DFT results

compound; space group; system; functional; remark; result
monoclinic AgCd2AlSe2S2; #8; -; G0W0 with spin-orbit coupling; -; calculated E_gap 1.84 eV
Ca5Sb2Te2; Cmce; -; HSE06; -; calculated E_gap 1.32 eV
L12 TiAl3; #221; pH: 7; a Pourbaix diagram (r²SCAN, with tabulated energies of ions and oxides); -; "ΔG_pbx (pH 7, 1.23 V) 8.07 eV atom⁻¹; atomic fraction lost to dissolution or gas evolution at pH 7 and 1.23 V (excluding O and H) 0.00 %; volume ratio of oxygen-containing solid products to the parent phase at pH 7 and 1.23 V 2.8"
hexagonal BaCoSiO4; #173; -; r²SCAN+U; -; volume 14.9 Å^3/atom
Zn5SeS4; I-4; -; r²SCAN+rVV10; -; magnetic moment per atom 0.00 μ_B/atom
monoclinic Ba2GeTe2Se2(011); #11; -; r2SCAN; -; r2SCAN molecular adsorption energy of CH4 -0.18 eV
rhombohedral K3Cu3P2(0001); #166; -; r²SCAN+rVV10; -; IP 2.02 eV
tetragonal LiIn2PSe2; #119; -; r²SCAN+rVV10; -; magnetic moment per atom 0.00 μ_B/atom
rhombohedral PbNi(BO3)2(10-14); #148; -; r2SCAN; -; surface formation energy 0.84 J m⁻²
orthorhombic Ca3Pd3In(010); #63; -; RPBE; -; adsorption energy of atomic hydrogen at the GGA-RPBE level -0.28 eV
monoclinic Cu16Hg7RhSi8Te24S8; #8; -; r²SCAN+rVV10; -; K0 61 GPa
LaCu2Sb2; Cmcm; -; RPBE; -; "RPBE adsorption energy of CO -0.67 eV; RPBE-calculated ΔE_ads(H) − ΔE_ads(CO) 0.38 eV"
rhombohedral ordered Hf0.5Ti0.5C; #166; -; r2SCAN; -; volume 11.3 Å^3/atom
rhombohedral Sr3Ga2O6; #148; -; HSE06; -; magnetic moment per atom 0.00 μ_B/atom
NiV2S4; P-3m1; -; r²SCAN+rVV10; -; "E_exf 27.1 meV/Å²; exfoliation energy excluding the vdW contribution 5.4 meV/Å²"
trigonal BaAg2Mn(AsO4)2; #147; -; r²SCAN+rVV10; -; "density 5.94 g/cm^3; energy relative to the most stable decomposition products 80 meV atom⁻¹; cohesive energy (E_coh) 4.56 eV atom⁻¹"
cubic Zr3MoC4; #221; -; r2SCAN; -; magnetic moment per atom 0.00 μ_B/atom
TlMo6O17; P-3m1; -; r²SCAN, for its lowest face; -; "γs 0.21 J m⁻²; work function 4.72 eV"
hexagonal Sc2In; #194; elements: metals; r2SCAN; -; formation energy of the most stable exchange antisite pair 1.96 eV
TiTa2C3; Immm; (103) surface; PET-MAD, on structures that it relaxed and DFT didn't; on (103), with the saddle 0.10 eV below the gas; Ea(H2O(g) dissociative adsorption, MLIP//MLIP) 0.00 eV
orthorhombic Zr2Al3(111); #65; -; r2SCAN; -; E_vac − EF 4.04 eV
monoclinic ordered AuInTe0.5Se1.5; #5; -; r²SCAN+rVV10; -; volume 27.7 Å^3/atom
triclinic BaVO3(011); #1; -; r²SCAN+U; -; H adsorption energy at an anion site -1.09 eV
rhombohedral Tb3Se2; #166; neutral Se vacancy (V_Se); r²SCAN+rVV10; 4f moments left out; change in net spin moment caused by a single vacancy -0.31 Bohr magnetons
tetragonal ordered Mg0.75Zn0.25Se; #121; -; r²SCAN+rVV10; -; ΔHf -1.28 eV atom⁻¹
orthorhombic BaLu2O4; #62; -; HSE06; -; "calculated minimum direct energy gap 4.70 eV; calculated band gap with SOC 4.68 eV"
orthorhombic Nd3NS3; #62; -; HSE06; 4f levels left out; calculated minimum direct energy gap 1.91 eV
tetragonal BaPd2Sb2(105); #139; -; r²SCAN+rVV10; -; E_vac − EF 3.31 eV
trigonal LiY3Zn2(10-10); #164; -; r2SCAN; -; E_vac − EF 3.06 eV
monoclinic BiGa(BO3)2(10-1); #5; -; r2SCAN; -; surface formation energy 0.88 J m⁻²
NaAg3TiTe4; P-43m; -; derived from HSE06, and from the study of doping limits (r²SCAN+rVV10, against HSE06's band edges); -; separation of the n-type and p-type Fermi-level pinning energies 0.79 eV
Sb(N3)3; P-1; (010) surface; r²SCAN+rVV10; -; IP 7.06 eV